Sc8Hf3TaN12 in C2/m by DFT-r2SCAN -> bulk modulus 239 GPa
TcMn3Si4 in R3 by DFT-r2SCAN -> bulk modulus 170 GPa
Cs2CaGeCl6 in Fm-3m by r2SCAN+rVV10 -> bulk modulus 31 GPa
Ca2ScNbO6 in P21/c by DFT-r2SCAN -> bulk modulus 166 GPa
KBa3VAs4 in P-43n by DFT-r2SCAN -> bulk modulus 36 GPa
PdCu4Cd4In in R3m by DFT-r2SCAN -> bulk modulus 108 GPa
NaGeB6 in Cmce by DFT-r2SCAN -> bulk modulus 149 GPa
MoTc2C2 in P63/mmc by DFT-r2SCAN -> bulk modulus 359 GPa
Cu3AgP8 in P21/c by DFT-r2SCAN -> bulk modulus 91 GPa
titanium diantimonide in I4/mcm by r2SCAN+rVV10 -> bulk modulus 98 GPa; vs expt.: bulk modulus = 91 GPa (CuAl2-type, resonant ultrasound spectroscopy)
Ag2InGaO4 in P-3m1 by DFT-r2SCAN -> bulk modulus 139 GPa
BeSiSb2 in Pna21 by DFT-r2SCAN -> bulk modulus 62 GPa
Li4In11Sb in I4/mmm by r2SCAN+rVV10 -> bulk modulus 43 GPa
Th3PaC4 in I4/mmm by DFT-PBEsol -> bulk modulus 145 GPa
ZnGa2GeP4 in I-4 by DFT-r2SCAN -> bulk modulus 86 GPa
CuPtTe2 in P-3m1 by DFT-r2SCAN -> bulk modulus 100 GPa
Pr2Pt2O7 pyrochlore by r2SCAN+rVV10 -> bulk modulus 204 GPa
Sr2PaP3 in C2/m by r2SCAN+rVV10 -> bulk modulus 68 GPa
K5Sr2O2 in P4/mmm by DFT-r2SCAN -> bulk modulus 7 GPa
Th3Ni3Sb4 in I-43d by DFT-r2SCAN -> bulk modulus 112 GPa
Be2SnGeP4 in P-4m2 by DFT-r2SCAN -> bulk modulus 86 GPa
Ni4O3(O2) in R-3m by r2SCAN+U -> bulk modulus 202 GPa
Zr4N3 in P4/mmm by DFT-PBEsol -> bulk modulus 223 GPa
zinc antimonite in C2/m by r2SCAN+rVV10 -> bulk modulus 39 GPa
BiGaO2 in R-3m by DFT-r2SCAN -> bulk modulus 143 GPa
BaGe2Se5 in Fd-3m by r2SCAN+rVV10 -> bulk modulus 29 GPa
LuBiCl6 in R3 by DFT-PBEsol -> bulk modulus 5 GPa
CoPdCu2 in P-6m2 by DFT-r2SCAN -> bulk modulus 176 GPa
Be4AlSbTe4 in R3m by r2SCAN+rVV10 -> bulk modulus 58 GPa
scandium dioxide in C2/m by DFT-r2SCAN -> bulk modulus 191 GPa
ScAlCO in P-3m1 by r2SCAN+rVV10 -> bulk modulus 171 GPa
MgGe3Te4 in Cm by r2SCAN+rVV10 -> bulk modulus 41 GPa